We ran PET-MAD-S 1.6 (machine-learned potential) on TiSi2C3 in P6_3mc (remark: without LO-TO splitting) and found that its highest Γ-point phonon frequency is 866 cm^-1.
We ran DFT (PBEsol) on SrMgZn2F8 in Cmmm (biaxial ε_∥ = +1.6%, (001) plane) (remark: without LO-TO splitting) and found that its highest Γ-point phonon frequency is 474 cm^-1.
We ran DFT (PBEsol) on Ag3Si2 in R-3m (lattice fixed to that of Cu3Si2) (remark: without LO-TO splitting) and found that its highest Γ-point phonon frequency is 489 cm^-1.
We ran PET-MAD-S 1.6 (machine-learned potential) on CaMgZnAl in F-43m (at a pressure of 4.5 GPa) (remark: without LO-TO splitting) and found that its highest Γ-point phonon frequency is 283 cm^-1.
We ran r2SCAN meta-GGA on Cs2Na2Mg4SbAs3 in I4mm (biaxial ε_∥ = -2.4%, (001) plane) (remark: without LO-TO splitting) and found that its highest Γ-point phonon frequency is 355 cm^-1.
When As2Ga2AlSb5 in R3m is calculated with DFT (PBEsol) (remark: without LO-TO splitting), the highest Γ-point phonon frequency is 318 cm^-1.
When SrCoO6Br in P312 (uniaxially strained by -1% along [0001]) is calculated with DFT (PBEsol) (remark: without LO-TO splitting), the highest Γ-point phonon frequency is 699 cm^-1.
We ran DFT (PBEsol) on kesterite Cu2ZnSnSe4 in I-4 (biaxial ε_∥ = +2%, (001) plane) (remark: without LO-TO splitting) and found that its highest Γ-point phonon frequency is 215 cm^-1. Measurements on unstrained Cu2ZnSnSe4 (I-4) find a highest zone-centre phonon of 236 cm⁻¹ (powder, Raman).
When Ag3AuS2 in R32 is calculated with DFT (PBEsol) (remark: without LO-TO splitting), the highest Γ-point phonon frequency is 344 cm^-1.
We ran PET-OMAD-S (machine-learned potential) on CdHg2Zn2Te5 in Imm2 (remark: without LO-TO splitting) and found that its highest Γ-point phonon frequency is 182 cm^-1.
When D023 Pd3In (biaxial ε_∥ = -2%, (100) plane) is calculated with PET-MAD-S 1.6 (machine-learned potential) (remark: without LO-TO splitting), the highest Γ-point phonon frequency is 209 cm^-1.
We ran DFT (PBEsol) on CoPtGe in F-43m (lattice fixed to that of RhPtGe) (remark: without LO-TO splitting) and found that its highest Γ-point phonon frequency is 225 cm^-1.
When BeZn2STe2 in P6_3mc is calculated with DFT (PBEsol) (remark: without LO-TO splitting), the highest Γ-point phonon frequency is 579 cm^-1.
When IrCu2 in Immm is calculated with DFT (PBEsol) (remark: without LO-TO splitting), the highest Γ-point phonon frequency is 217 cm^-1.
We ran PET-OMat-S (machine-learned potential) on TiGaSi in Cmcm (at a pressure of 9 GPa) (remark: without LO-TO splitting) and found that its highest Γ-point phonon frequency is 428 cm^-1.
When BeCu2SnSeS3 in P1 (at 10 GPa) is calculated with PET-MAD-S 1.6 (machine-learned potential) (remark: without LO-TO splitting), the highest Γ-point phonon frequency is 610 cm^-1.
We ran DFT (PBEsol) on Li4RaSb2 in R-3m (remark: without LO-TO splitting) and found that its highest Γ-point phonon frequency is 364 cm^-1.
We ran r²SCAN+D3(BJ) on MoVS2Se2 in P-6m2 (remark: without LO-TO splitting) and found that its highest Γ-point phonon frequency is 429 cm^-1.
When TaRhNi in P6_3/mmc is calculated with DFT (PBEsol) (remark: without LO-TO splitting), the highest Γ-point phonon frequency is 274 cm^-1.
We ran HSE06 hybrid DFT on Mg2Ru3In in Cmmm (remark: without LO-TO splitting) and found that its highest Γ-point phonon frequency is 342 cm^-1.
We ran DFT (PBEsol) on Ti3W3Al2C4 in P3m1 (remark: without LO-TO splitting) and found that its highest Γ-point phonon frequency is 727 cm^-1.
When Y2AlSi2 in Immm (biaxial ε_∥ = -1%, (001) plane) is calculated with DFT (PBEsol) (remark: without LO-TO splitting), the highest Γ-point phonon frequency is 389 cm^-1.
We ran DFT (PBEsol) on YLa2Ga3 in P4/mmm (remark: without LO-TO splitting) and found that its highest Γ-point phonon frequency is 157 cm^-1.
We ran DFT (PBEsol) on KCuH2 in C2/m (uniaxially strained by +2% along [001]) (remark: without LO-TO splitting) and found that its highest Γ-point phonon frequency is 1381 cm^-1.